Computed values

L12 Cu3Pd / rSCAN / atomic volume: 12.5 Å3/atom; vs expt.: volume = 12.56 Å³/atom (diffraction)
TiSi3O8 [C2/m] / optB88-vdW / atomic volume: 8.6 Å3/atom
VF2Cl2 [P2/c], at 4.5 GPa / HSE06+D3(BJ) / atomic volume: 15.8 Å3/atom
Ga2InN2Sb [Cm] / HSE (remark: doubtful: it relaxed to a cell whose proportions differ from the given one's by over 8%) / atomic volume: 17.2 Å3/atom
alpha-NaFeO2-type HfSrN2 / r²SCAN / atomic volume: 14.2 Å3/atom
intermetallic NbV5In2 [I4/mmm, tetragonal] / GGA-PBEsol / atomic volume: 15.5 Å3/atom
intermetallic Au2Cu [I4/mmm, tetragonal] / GGA-PBEsol / atomic volume: 15.1 Å3/atom
In4Se3S [R3m], at 1.5 GPa / r2SCAN+D4 / atomic volume: 27.6 Å3/atom
NbTaAu2Ag4Se8 [P-4m2, tetragonal] / r²SCAN / atomic volume: 29.3 Å3/atom
rubidium cesium zinc phosphide RbCsZn2P2 [P-3m1, trigonal] / HSE / atomic volume: 27.7 Å3/atom
Hg3Pb3S4Se2 [P3m1, trigonal] / B3PW91 / atomic volume: 32.2 Å3/atom
chalcopyrite ZnGeAs2 [I-42d], +1.2% biaxial strain in the (001) plane / GGA-PBEsol / atomic volume: 22.6 Å3/atom; vs expt.: unstrained ZnGeAs2 (I-42d): volume = 22.40 Å³/atom (diffraction)